{"formula": "Tl2NiV3O8", "sg": "R-3m", "xc": "DFT-r2SCAN", "net magnetization [μB per atom]": 0.52}
{"formula": "tetragonal Ru5NbSi4", "sg": "P4/mmm, #123", "xc": "DFT-HSE06", "V/N [A^3/atom]": 12.8}
{"formula": "tetragonal W2SO5", "sg": "P4mm, #99", "case": "+3.6% shear strain between [001] and [110]", "xc": "HSE12", "calculated VBM–CBM gap [eV]": 1.97}
{"formula": "trigonal W5Al4", "sg": "P-3m1, #164", "xc": "DFT-r2SCAN", "V/N [A^3/atom]": 15.3}
{"formula": "Pd", "sg": "Fm-3m", "lab value": "longitudinal speed of sound = 4.599 km/s (298 K, quasi-isotropic), transverse speed of sound = 2.005 km/s (cubic, 0 K), Debye temperature = 274 K (compiled low-temperature limit)", "xc": "EAM (force field)", "longitudinal wave velocity of the polycrystalline aggregate [km s⁻¹]": 4.659, "vt (polycrystal) [km s⁻¹]": 2.028, "Debye temperature from elastic constants [K]": 278.2}
{"formula": "C14 TiCr2", "sg": "P63/mmc", "case": "-3% biaxial strain in the (0001) plane, other dimensions held", "xc": "WC", "DOS within ~0.4 eV of EF [states/eV per atom]": 0.751}
{"formula": "hexagonal Pb3Si3N8", "sg": "P-6, #174", "xc": "WC", "remark": "doubtful: the gap is so narrow that the bands may be crossed or inverted", "calculated direct band gap [eV]": 0.111}
{"formula": "C38-type AlMnGe", "case": "+1% uniaxial strain along [100], other dimensions held", "lab value": "unstrained AlMnGe (Cu2Sb type, P4/nmm): ordered moment = 1.7 μB (for Mn, M(I) site)", "xc": "rev-vdW-DF2+SOC", "DOS within ~0.2 eV of EF [states/eV per atom]": 0.575, "max. atomic spin moment ms [μ_B]": 1.743, "maximum absolute local orbital moment [μ_B]": 0.021}
{"formula": "Ti3Fe4Ga", "sg": "P4/mmm", "xc": "PET-OMat-S (machine-learned potential)", "single-crystal elastic constant C44 [GPa]": 79.57, "Poisson's ratio (Voigt–Reuss–Hill average)": 0.268, "longitudinal wave velocity of the polycrystalline aggregate [km s⁻¹]": 6.459, "vt (polycrystal) [km s⁻¹]": 3.635, "Debye temperature from elastic constants [K]": 516.8}
{"formula": "monoclinic SbAs5S3Se6", "sg": "Cm, #8", "case": "+3% uniaxial strain along [100]", "xc": "HSEsol", "calculated direct band gap [eV]": 1.010}
{"formula": "monoclinic Ge3Si4C3", "sg": "Cm, #8", "case": "at 16 GPa", "xc": "DFT-r2SCAN", "remark": "doubtful: the k-mesh, or the interpolation on it, may be too coarse", "DOS within ~0.2 eV of EF [states/eV per atom]": 0.110}
{"formula": "infinite-layer CuSrO2", "case": "-1.2% biaxial strain in the (100) plane", "xc": "MACE-MPA-0 (machine-learned potential)", "V/N [A^3/atom]": 13.4}
{"formula": "L12 Pt3Fe", "sg": "Pm-3m, #221", "case": "at 5 GPa", "xc": "PBEsol+DMFT", "remark": "not the ground state", "calculated VBM–CBM gap [eV]": 0.00}
{"formula": "Cr2Ir", "sg": "Fd-3m", "xc": "DFT-PBEsol", "lattice parameter a [Å]": 6.603, "theoretical density [g/cm3]": 13.67, "average nearest-neighbor distance ⟨dNN⟩ [Å]": 2.469}
{"formula": "tetragonal ordered BaTe0.5Se0.5", "sg": "P4/mmm, #123", "xc": "evGW0@r2SCAN", "calculated direct band gap [eV]": 2.172}
{"formula": "cubic MnY2S4", "sg": "Fd-3m, #227", "xc": "DFT-PBEsol", "net magnetization [μB per atom]": 0.71}
{"formula": "orthorhombic Cu2Ca3O5", "sg": "Immm, #71", "case": "-1% biaxial strain in the (010) plane", "xc": "DFT (LDA)", "DOS within ~0.2 eV of EF [states/eV per atom]": 0.222}
{"formula": "orthorhombic NbLu2YO7", "sg": "Cmcm, #63", "xc": "DFT-PBEsol", "enthalpy of formation [eV atom⁻¹]": -3.41}
{"formula": "tetragonal MgB2Se4", "sg": "I4/m, #87", "xc": "DFT-PBEsol", "enthalpy of formation [eV atom⁻¹]": -0.36}
{"formula": "tetragonal In2ZnSe4", "sg": "P-42m, #111", "xc": "DFT-PBEsol", "single-crystal elastic constant C13 [GPa]": 30.70, "single-crystal elastic constant C33 [GPa]": 54.06, "single-crystal elastic constant C44 [GPa]": 29.36, "Poisson's ratio (Voigt–Reuss–Hill average)": 0.275, "longitudinal wave velocity of the polycrystalline aggregate [km s⁻¹]": 3.469, "vt (polycrystal) [km s⁻¹]": 1.932}
{"formula": "NiSi2", "sg": "Fm-3m", "xc": "LDA (VWN)", "DOS within ~0.2 eV of EF [states/eV per atom]": 0.297, "⟨vF⟩ [10⁵ m/s]": 6.804}
{"formula": "monoclinic MoHgO4", "sg": "C2/c, #15", "xc": "vdW-DF", "remark": "doubtful: it includes the strain energy of another functional's geometry", "enthalpy of formation [eV atom⁻¹]": -1.78}
{"formula": "monoclinic Ni3Mg2O8", "sg": "C2/m, #12", "xc": "DFT-HSE06", "calculated VBM–CBM gap [eV]": 2.59}
{"formula": "monoclinic HfIn2Br2I4", "sg": "C2/m, #12", "case": "-3% biaxial strain in the (100) plane", "xc": "DFT-PBEsol", "remark": "doubtful", "CBM effective mass [mₑ]": 0.80}
{"formula": "orthorhombic AlAgO2", "sg": "Pna2_1, #33", "case": "+1.5% uniaxial strain along [010]", "xc": "DFT-r2SCAN", "median ħω of optical transitions [eV]": 8.386, "strain-induced change in total energy [meV per atom]": 0.860, "stress along the uniaxial loading direction (positive for tension) [GPa]": 1.542}
{"formula": "tetragonal HfAc2N2Se2", "sg": "I4/mmm, #139", "xc": "DFT-PBEsol", "imaginary part of the refractive index at 193 nm": 2.281}
{"formula": "orthorhombic Th4N2Sb2SO", "sg": "C222, #21", "xc": "LAK", "enthalpy of formation [eV atom⁻¹]": -1.98}
{"formula": "cubic Cr2P", "sg": "Fm-3m, #225", "xc": "DFT (LDA)", "net magnetization [μB per atom]": 0.85}
{"formula": "tetragonal Bi4Hf5", "sg": "I4/m, #87", "case": "+0.8% biaxial strain in the (001) plane", "xc": "MACE-MPA-0 (machine-learned potential)", "strain-induced change in total energy [meV per atom]": 0.947, "avg. in-plane stress (+ = tension) [GPa]": 0.727}
{"formula": "tetragonal Sn2Mn2Y", "sg": "I4/mmm, #139", "xc": "WC", "remark": "not the ground state", "DOS within ~0.2 eV of EF [states/eV per atom]": 0.892, "spin polarization around the Fermi energy [%]": -53.88, "max. atomic spin moment ms [μ_B]": 3.597}
{"formula": "tetragonal MgPb4S3Se2", "sg": "I4mm, #107", "xc": "PET-OMat-S (machine-learned potential)", "lowest q = 0 optical phonon frequency ν_opt (minus sign if imaginary) [cm-1]": -59.07}
{"formula": "trigonal CrMgRbCsH6", "sg": "P3m1, #156", "case": "spins ferromagnetic", "xc": "DFT-PBEsol", "V/N [A^3/atom]": 16.3}